With PET-OMat-S (machine-learned potential), we obtain for YSc2AlN4 (I-4m2) (+1.5% biaxial strain in the (001) plane, other dimensions held) an E_strain of 6.948 meV atom⁻¹ and a mean in-plane stress (negative in compression) of 6.007 GPa.
With DFT (r2SCAN), we obtain for InAl3Sb4 (Pmm2) a density of states within about 0.2 eV of the Fermi energy of 0.594 states/eV per atom.
With EAM (force field), we obtain for FeCo3 (Pmmm) a volume of 11.2 Å^3/atom.
With DFT (PBEsol), we obtain for InSb (Immm) a volume of 26.4 Å^3/atom. Measurements on InSb (F-43m) find a volume of 34.12 Å³/atom (diffraction).
Calculations on SbSe3 (P4/mmm) (+5.4% shear, axes [001] and [100]) with DFT (PBEsol) (remark: doubtful) yield an average Fermi velocity of 10.53 10⁵ m/s.
Calculations on SiGeC2 (P-6m2) with vdW-DF-C09 yield a frequency of the lowest Γ-point optical mode (negative values denote imaginary frequencies) of 49.20 1/cm.
With rSCAN, we obtain for CPb3 (P-4m2) a density of states within about 0.2 eV of the Fermi energy of 0.484 states/eV per atom and an average Fermi velocity of 6.955 10⁵ m/s.
With DFT (PBEsol), we obtain for Ti2Si3C5 (P3m1) (+1% strain along [0001], no Poisson relaxation) (remark: doubtful) a CBM effective mass of 0.94 m0.
With DFT (PBEsol), we obtain for B11 TiAg (P4/nmm) (at 1.5 GPa) a relative volume variation of -1.182 %.
With DFT-LDA, we obtain for BaSi2 (P6/mmm) a density of states within about 0.2 eV of the Fermi energy of 0.544 states/eV per atom and an average Fermi velocity of 5.537 10⁵ m/s.
Calculations on Nb4CN3 (Pmm2) (+2.25% shear strain between [100] and [001]) with TPSS yield a density of states within about 0.4 eV of the Fermi energy of 0.317 states/eV per atom, an E_strain of 3.553 meV atom⁻¹ and a shear stress component of 4.551 GPa.
Calculations on YZr2Ni3Al3 (Imm2) (-2.4% biaxial strain in the (001) plane) with DFT (PBE) yield a density of states within about 0.4 eV of the Fermi energy of 0.565 states/eV per atom and a mean in-plane stress (negative in compression) of -5.327 GPa.
With B3LYP, we obtain for PbTiO2S (P4/mmm) a computed lowest direct bandgap of 1.252 eV.
Calculations on Al2SeS (Pmn21) (at 2 GPa) with DFT (PBE) yield a mass per unit volume of 2.865 g/cc, a mean distance to the closest neighbouring atom of 2.335 Å and an average distance from the Al site to its 4 nearest neighbors of 2.423 Å.
With DFT (r2SCAN), we obtain for Ga2AlSbAs2 (P3m1) a mass per unit volume of 4.859 g/cc, a mean distance to the closest neighbouring atom of 2.488 Å, a unit-cell parameter a of 4.131 Å, a cell length c of 10.13 Å and an average distance from the Sb site to its 4 nearest neighbors of 2.605 Å.
Calculations on Ca2H3PO6 (P-62m) (+1.2% uniaxial strain along [0001]) with PBE0@PBE yield a computed bandgap of 4.21 eV.
With PET-OMAD-S (machine-learned potential), we obtain for TaWGe4 (Cmmm) an E_form of -0.13 eV atom⁻¹.
With mBJ, we obtain for Ca2TiSnO6 (Pmm2) a computed bandgap of 3.82 eV.
Calculations on LiCl (P63/mmc) with GW (G₀W₀@PBE) yield a computed bandgap of 7.59 eV. Experimentally, LiCl (Fm-3m) has an optical gap of 8.6 eV (lowest absorption peak).
Calculations on V2MnFe (P4/mmm) with vdW-DF-C09 yield a density of states within about 0.2 eV of the Fermi energy of 0.950 states/eV per atom, an average Fermi velocity of 2.534 10⁵ m/s, a spin polarisation of the electronic states near the Fermi level of 42.80 % and a maximum local spin moment of 0.631 μB.
Calculations on PbSnSSe (C2) with SCAN (remark: doubtful: it includes the strain energy of another functional's geometry) yield a configurational energy (P2/m ordering taken as zero) of -7.342 meV atom⁻¹.
With DFT-LDA, we obtain for Cd4HgTe5 (Cm) (remark: doubtful: it includes the strain energy of another functional's geometry) an E_form of -0.29 eV atom⁻¹.
Calculations on WMo3 (P2/m) (-3% biaxial strain in the (001) plane) with DFT (PBE) yield a density of states within about 0.2 eV of the Fermi energy of 0.590 states/eV per atom.
Calculations on WV2 (Fd-3m) with DFT (PBE) yield a mass per unit volume of 11.08 g/cc, a mean distance to the closest neighbouring atom of 2.616 Å, a unit-cell parameter a of 6.996 Å and an average distance from the W site to its 16 nearest neighbors of 2.933 Å.